Simulation summary

Within PET-OMAD-S (machine-learned potential), tetragonal calcium acetylide is found to have an atomic volume of 15 Å³/atom. When CaC2 (P-1) is measured, the volume is 16.32 Å³/atom (diffraction).
hexagonal zinc sulphide (uniaxial [0001] strain of -0.5%) was studied in GGA-PBEsol, where its atomic volume equals 19 Å³/atom. When unstrained ZnS (P63mc) is measured, the volume is 19.81 Å³/atom (diffraction).
InLaLi2 (Fm-3m) was studied in SCAN, where its atomic volume equals 22 Å³/atom.
LaMnPb2 (I4/mmm) was studied in PET-OMat-S (machine-learned potential) (remark: not the ground state), where its atomic volume equals 28 Å³/atom.
Ba2VNbO6 (P4/mmm) (+0.75% uniaxial strain along [001]) was studied in MACE-MPA-0 (machine-learned potential), where its atomic volume equals 14 Å³/atom.
Within GGA-PBE, ClCsI2Pb (Pmmm) (under 4 GPa) is found to have an atomic volume of 38 Å³/atom.
Within PBE+U, Ca2Fe6Mg2O13 (Pm) is found to have an atomic volume of 12 Å³/atom.
Within PBE+D3, F10PSb (P-1) is found to have an atomic volume of 14 Å³/atom.
Within PET-MAD-S 1.6 (machine-learned potential), Co6Nb7 (R-3m) (uniaxial [0001] strain of -0.5%) is found to have an atomic volume of 14 Å³/atom.
wurtzite CdSe (P63mc) was studied in PET-OMat-S+D3(BJ) (machine-learned potential), where its atomic volume equals 29 Å³/atom. As measured, it has a volume of 28.05 Å³/atom (diffraction).
Within GGA-PBEsol, Au3Se2TaTe2 (Cmm2) is found to have an atomic volume of 28 Å³/atom.
Ge7C5 (R3) was studied in r²SCAN, where its atomic volume equals 14 Å³/atom.
BaSrTi2O6 (I4mm) was studied in MACE-MPA-0 (machine-learned potential), where its atomic volume equals 13 Å³/atom.
Within MACE-MPA-0 (machine-learned potential), Br3CuPRb4 (P-6m2) (under 1 GPa) is found to have an atomic volume of 40 Å³/atom.
HfS2 (Fd-3m) was studied in PET-MAD-S 1.6+D3(BJ) (machine-learned potential), where its atomic volume equals 23 Å³/atom.
CdPt2Zn (P4/mmm) was studied in PET-OMat-S (machine-learned potential), where its atomic volume equals 16 Å³/atom. In experiments on it, the volume is 15.22 Å³/atom (diffraction).
NiPtSi2 (Pmn21) was studied in optB88-vdW, where its atomic volume equals 14 Å³/atom.
Within GGA-PBE, HfO6SiSn (P2) (-1% equibiaxial strain in (001)) is found to have an atomic volume of 20 Å³/atom.
Within GFN1-xTB (tight binding), N6Ti5Zr (C2/m) (+2% equibiaxial strain in (001)) is found to have an atomic volume of 9 Å³/atom.
Within PET-OMat-S (machine-learned potential), HZO (HfZrO4) (R-3m) is found to have an atomic volume of 11 Å³/atom.
GeGa2Te4 (R-3m) was studied in rev-vdW-DF2, where its atomic volume equals 27 Å³/atom.
CF5Y3 (P-62m) (under 6 GPa) was studied in PET-OMAD-S (machine-learned potential), where its atomic volume equals 13 Å³/atom.
FHY (F-43m) (under 4 GPa) was studied in MACE-MPA-0 (machine-learned potential), where its atomic volume equals 13 Å³/atom.
Within GGA-PBE, CuPdSn (I4/mmm) is found to have an atomic volume of 17 Å³/atom.